First-principles data

ZrSi2C2Sn in Imm2; MACE-MPA-0 (machine-learned potential); volume 16 Å³/atom
2H delafossite AgInO2; PET-OMAD-S (machine-learned potential); volume 15 Å³/atom [experiment: AgInO2 (R-3m): volume = 14.63 Å³/atom (diffraction)]
MgZn2O3 in C2/m; rigid-ion Morse (force field); volume 9 Å³/atom
hexagonal In3V3N8 in P-6, hexagonal; PET-OMat-S+D3(BJ) (machine-learned potential); volume 15 Å³/atom
AlB2-type ScB2; GGA-PBEsol; volume 10 Å³/atom [experiment: volume = 10.08 Å³/atom (diffraction)]
Mg6GeZnSe8 in C2/m; LDA; volume 20 Å³/atom
AlZn in P-6m2; PET-OMAD-S (machine-learned potential); volume 16 Å³/atom
rhombohedral ordered Mg0.5Zn0.5O in R-3m, rhombohedral, -0.75% axial strain in the [0001] direction; rigid-ion Morse (force field); volume 9 Å³/atom
hcp Tm; CHGNet 0.3.0 (machine-learned potential); volume 30 Å³/atom [experiment: volume = 30.27 Å³/atom (diffraction)]
orthorhombic ordered MoS1.5Se0.5 in Pmc21, orthorhombic; rev-vdW-DF2; volume 19 Å³/atom
tetragonal ordered PbSn0.5Ge0.5 in P-4m2, tetragonal, -1% axial strain in the [110] direction; LDA; volume 32 Å³/atom
RhPt in R-3m, +0.8% biaxial strain in the (0001) plane; r²SCAN; volume 15 Å³/atom
tetragonal ordered Hf0.5Zr0.5O2 in P4/nbm, tetragonal; RPBE; volume 12 Å³/atom
In2Ga3P3As2 in Cm, -0.75% biaxial strain in the (100) plane; GGA-PBE; volume 24 Å³/atom
L12 TaCo3 in Pm-3m; LDA; volume 11 Å³/atom [experiment: volume = 12.36 Å³/atom (diffraction)]
orthorhombic Cd2HgTe3 in Imm2, orthorhombic; GGA-PBE; volume 37 Å³/atom
monoclinic ThTi2O6 in C2/m, monoclinic, +3% axial strain in the [001] direction; SevenNet-l3i5 (machine-learned potential); volume 13 Å³/atom [experiment: unstrained ThTi2O6 (C2/m): volume = 12.86 Å³/atom (diffraction)]
tetragonal NaCuSe in P4/nmm, tetragonal; GGA-PBEsol; volume 18 Å³/atom [experiment: volume = 19.11 Å³/atom (diffraction)]
tetragonal Sn2HF in P-4m2, tetragonal, at 6 gigapascals; GGA-PBE; volume 17 Å³/atom
hexagonal Cd3PAs in P-6m2, hexagonal; PET-OMAD-S (machine-learned potential); volume 25 Å³/atom
rhombohedral InGaSe2Te in R3m, rhombohedral, at 1 gigapascals; PBE+D3(BJ); volume 24 Å³/atom
hexagonal SnO2 in P63mc, hexagonal, biaxially strained by +3% in the (0001) plane; PBE+D3(BJ); volume 13 Å³/atom [experiment: unstrained SnO2 (P42/mnm): volume = 11.91 Å³/atom (diffraction)]
trigonal CaAl2Si2 in P-3m1, trigonal; SevenNet-l3i5 (machine-learned potential); volume 21 Å³/atom [experiment: volume = 21.11 Å³/atom (diffraction)]
rhombohedral Ga2O3 in R-3, rhombohedral, -1.2% axial strain in the [0001] direction; GGA-PBEsol; volume 10 Å³/atom [experiment: unstrained Ga2O3 (C2/m): volume = 10.44 Å³/atom (273 K, diffraction)]